CHGNet 0.3.0 (machine-learned potential) run on (100) BaLaGaO4 surface in No. 107, slab thickness = 7.9 Å finished: surface energy γ = 0.63 J/m²
PET-OMat-S+D3(BJ) (machine-learned potential) run on ordered In0.25Ga0.75Se0.75S0.25 in No. 156, Cd_In, (0001) biaxial strain ε∥ = +2% (ordered-cell indexing), 1 of 4 sublattice sites finished: substitutional energy = 0.77 eV
MACE-MPA-0 (machine-learned potential) run on BaFeO3 in No. 221 finished: polycrystalline shear modulus in the Voigt-Reuss-Hill approximation = 66.26 GPa, E_Hill = 170.2 GPa, elastic stiffness constant C11 = 197.2 GPa, elastic stiffness constant C12 = 98.73 GPa, elastic stiffness constant C44 = 80.81 GPa, polycrystalline Poisson's ratio ν (Hill average) = 0.284
HSE06@PBE run on (110) CdTe surface, slab thickness = 4.6 Å finished: theoretical VBM–CBM gap = 2.70 eV [measured: bulk CdTe (F-43m): band gap 1.5 eV (bulk)]
PET-OMat-S+D3(BJ) (machine-learned potential) run on ordered In0.4Ga0.4Al0.2P0.8As0.2 in No. 8 finished: ΔEf = -0.32 eV atom⁻¹
PBE run on NbWO4 in No. 65 finished: ΔEf = -2.19 eV atom⁻¹
SCAN run on ordered GeS0.5Se0.5 in No. 26, two-dimensional crystal, 3L (remark: doubtful) finished: VBM depth below vacuum = 4.62 eV [measured: GeS0.5Se0.5 (alloy, Pnma): ionisation energy 5.6 eV (XPS)]
r2SCAN run on (11-20) CaCd2P2 surface in No. 164, slab thickness = 8.5 Å finished: electron affinity (EA) = 3.39 eV
LDA run on BiSb3SeTe5 in No. 8, neutral Sb_i, 30-site supercell, all Δμ = 0 relative to the elemental phases finished: energy of formation = 2.32 eV
PBEsol run on (010) Ru2SnSeS2 surface in No. 7, slab thickness = 18.1 Å finished: surface energy γ = 1.13 J/m²
LAK run on (11-20) LiInTe2 surface in No. 156, slab thickness = 9.0 Å finished: VBM depth below vacuum = 5.78 eV
PBE run on (0001) ScHf3 surface in No. 194, slab thickness = 10.1 Å finished: mean nearest-neighbour distance = 2.998 Å, slab thickness between the outermost nuclei = 7.715 Å, smallest interatomic separation = 2.973 Å
PBE run on (010) Al2Cu surface in No. 63, slab thickness = 17.5 Å finished: work function φ = 4.39 eV
PBE run on Sn3SiGe4 in P-43m finished: lattice constant a = 6.052 Å
PBE+D3(BJ) run on ordered In0.5Ga0.5S in No. 156, two-dimensional crystal, 4L finished: mean nearest-neighbour distance = 2.446 Å, thickness d from the bottommost to the topmost atom = 28.61 Å, average layer spacing d_avg = 7.890 Å
PBEsol run on Pt2PbO4 in No. 2, Cu_Pt (site 3 of 4), substituted fraction x = 1/8 finished: lattice constant a = 5.584 Å, length of lattice vector b = 6.129 Å, length of lattice vector c = 6.559 Å, average of the 4 shortest interatomic distances from the doping site = 1.922 Å, relative change in volume per atom = -1.087 %
PBEsol run on (11-20) RuCo3Ni2 surface in No. 156, slab thickness = 3.8 Å finished: mean nearest-neighbour distance = 2.323 Å, slab thickness between the outermost nuclei = 2.470 Å, smallest interatomic separation = 2.250 Å
revPBE run on (110) NbC surface in No. 216, slab thickness = 13.7 Å finished: DOS within ~0.2 eV of EF = 0.464 states/eV per atom
PET-MAD-S 1.6 (machine-learned potential) run on AgPb in No. 221, neutral V_Pb, 32-atom supercell, Ag-rich conditions finished: energy of formation = 0.36 eV
SevenNet-0 (machine-learned potential) run on ScGaO3 in R3c, (11-20) surface, 5.2 Å film finished: surface energy γ = 1.14 J/m²
r2SCAN run on spinel Lu2CdS4, neutral V_Cd, periodic cell with 28 atoms finished: mean radial displacement of the defect's first coordination shell (positive outward) = 0.038 Å, maximum change in position of a host atom = 0.040 Å
r2SCAN run on (100) D0a Cu3Al surface, slab thickness = 6.3 Å finished: DOS within ~0.2 eV of EF = 0.403 states/eV per atom
PBEsol run on awaruite (Ni3Fe), (111) slab, slab thickness = 4.0 Å finished: largest atomic spin magnetic moment = 2.844 Bohr magnetons
r2SCAN run on (110) CoNiGeSi surface in No. 25, slab thickness = 6.7 Å finished: theoretical VBM–CBM gap = 0.00 eV
r2SCAN run on SrPbNiWO6 in F-43m finished: mean atomic volume = 12.4 Å3/atom
LDA run on (010) GeSiN2O surface in No. 9, slab thickness = 8.5 Å finished: VBM depth below vacuum = 6.69 eV
PBEsol run on (100) WMo5 surface in No. 12, slab thickness = 3.8 Å finished: work function φ = 4.17 eV
LAK run on PtPdSi in No. 12, In_Pd, substituted fraction x = 1/8 finished: DOS within ~0.4 eV of EF = 0.441 states/eV per atom
PET-OMat-S (machine-learned potential) run on (100) LiYAlSi2 surface in No. 44, slab thickness = 8.1 Å finished: surface energy γ = 0.94 J/m²
PBEsol run on CdMnTe2 in P-3m1, (11-20) surface, 8.1 Å film finished: work function φ = 4.79 eV
PBEsol run on Zr3CN in No. 161 finished: DOS within ~0.4 eV of EF = 0.613 states/eV per atom
PBE0 run on NaLiSbNbO6 in No. 146, Mo_Sb, substituted fraction x = 1/4 (remark: doubtful) finished: theoretical widest DOS gap near the Fermi level EF = 2.332 eV